Computed values

V5RhSi2 in P-4m2, on the lattice of V5RhGa2 by r²SCAN -> DOS near E$_{F}$ (about ±0.2 eV) 0.701 states/eV per atom
hexagonal BaGeP in P$\bar{6}$m2 by r²SCAN -> basal-plane ρλ 13.78 10⁻¹⁶ Ω m², ρλ along the c-axis 31.63 10⁻¹⁶ Ω m²
cubic NaCsTe in F$\bar{4}$3m by r²SCAN -> calculated density 3.225 g cm⁻³, ⟨d$_{NN}$⟩ 3.619 angstrom, unit cell dimension a 8.358 angstrom, Cs-site bond length averaged over the 4 nearest neighbours 3.619 angstrom
ScGe2GaSeS4 in Cm by MACE-MPA-0 (machine-learned potential) (remark: without LO-TO splitting) -> top zone-centre optical mode 300 1/cm
φ-AgIn$_{2}$ in I4/mcm, -3% biaxial strain in the (001) plane, other dimensions held by r²SCAN -> DOS near E$_{F}$ (about ±0.2 eV) 0.350 states/eV per atom, mean in-plane stress σ$_{∥}$ (positive = tensile) -5.270 GPa
tetragonal Pt$_{5}$Cu in P4/mmm by r2SCAN+SOC -> mean atomic volume 14.7 Å³/atom
orthorhombic W$_{2}$Ru$_{2}$CN in Imm2 by r2SCAN+SOC -> DOS near E$_{F}$ (about ±0.2 eV) 0.609 states/eV per atom
tetragonal ZnO in I4cm by Tersoff (force field) (remark: doubtful: it relaxed to a cell whose proportions differ from the given one's by over 8%) -> mean atomic volume 14.3 Å³/atom; vs measured: ZnO (P63mc): volume 11.90 Å³/atom (298 K, diffraction)
rhombohedral ZnSnO$_{3}$ in R32 by GGA-PBEsol (remark: doubtful) -> mean high-frequency relative permittivity 4.912, orientation-averaged phonon thermal conductivity at room temperature 5.825 W/mK, basal-plane (⊥ c) lattice thermal conductivity at room temperature 5.513 W/mK, c-axis component of the lattice thermal conductivity tensor at room temperature 6.451 W/mK, isotopically pure lattice thermal conductivity κ$_{pure}$ at room temperature, averaged over x, y and z 5.885 W/mK, isotropically averaged refractive index n(λ → ∞) 2.216
trigonal Bi$_{3}$SbTe$_{4}$I$_{4}$ in P3m1 by HSE06+D3(BJ) -> stiffness matrix element C33 37.54 GPa, stiffness matrix element C44 16.84 GPa, maximum zone-centre phonon frequency ω$_{max}$ of the modelled cell 172.1 1/cm, enthalpy of mixing ΔH$_{mix}$ from the P3m1 end members BiTeI and SbTeI -0.716 meV atom⁻¹, ν$_{VRH}$ 0.250
tetragonal Al$_{4}$P$_{3}$As in I$\bar{4}$2m, +1.2% uniaxial strain along [001] by HLE16 -> computed E$_{g}$ (direct) 2.805 eV
Zr2TeSe3Cl4 in Cm by rVV10 -> enthalpy of formation -1.38 eV per atom